| Compound | Symmetry | Case | lab value | Functional | K0 [GPa] |
|---|---|---|---|---|---|
| AgCuAuI4 | I-4, #82 | - | - | MACE-MPA-0 (machine-learned potential) | 12 |
| ordered Cd0.5Hg0.5Te | P3m1, #156 | 1:1 superlattice | - | DFT-PBEsol | 41 |
| PtAuNiGa | P4/mmm, #123 | 2:2 superlattice | - | DFT-PBEsol | 195 |
| YCu2Ni2In | Imm2 | 1 + 1 superlattice | - | PET-OMat-S (machine-learned potential) | 113 |
| TiCu2 | P6/mmm, #191 | - | - | EAM (force field) | 103 |
| MnNi5 | Amm2 | - | - | MACE-MPA-0 (machine-learned potential) | 162 |
| Mn3Fe3Co2 | P21/m, #11 | 2:2 superlattice | - | MEAM (force field) | 173 |
| ScAgCuGa | F-43m, #216 | - | - | DFT-HSE06 | 101 |
| zinc-blende ZnSe | - | - | bulk modulus = 62.4 GPa | Stillinger-Weber (force field) | 63 |
| Ti4ZnGaN2 | P-3m1, #164 | 2:2 superlattice | - | PET-OMAD-S (machine-learned potential) | 143 |
| ordered Al0.5Ga0.5N | P3m1, #156 | 2:2 superlattice | - | DFT-PBEsol | 196 |
| Pd5Ru | Cmmm | - | - | SevenNet-0 (machine-learned potential) | 184 |
| Cd3MgSe2S2 | R3m | 2 + 2 superlattice | - | PET-MAD-S 1.6 (machine-learned potential) | 54 |
| Hf4AgHgN2 | P-6m2, #187 | 1:1 superlattice | - | PET-OMAD-S (machine-learned potential) | 150 |
| CsRbCaMgSb2 | Pm | 2 + 2 superlattice | - | PET-OMat-S (machine-learned potential) | 18 |
| MoWAl10 | P321 | 2 + 2 superlattice | - | PET-OMat-S (machine-learned potential) | 143 |
| Zn2VS4 | I-4, #82 | - | - | SevenNet-l3i5 (machine-learned potential) | 38 |
| ordered CaHf0.5Ti0.5Sb2 | P2/m, #10 | 1:1 superlattice | - | PET-OMat-S (machine-learned potential) | 54 |
| Co2Al2Ge | P-3m1, #164 | - | - | SevenNet-l3i5 (machine-learned potential) | 149 |
| LaAlTeSe | Pm, #6 | 1:1 superlattice | - | DFT-PBEsol | 56 |
| AgRhCo | Pmm2, #25 | - | - | PET-OMat-S (machine-learned potential) | 122 |
| CdPbZr6 | P4/nmm | 2 + 2 superlattice | - | PET-MAD-S 1.6 (machine-learned potential) | 86 |
| Ni2Zn2Ge | P-3m1, #164 | - | - | MACE-MPA-0 (machine-learned potential) | 120 |
| In2SbAs | P4/mmm | 1 + 1 superlattice | - | vdW-DF-cx | 59 |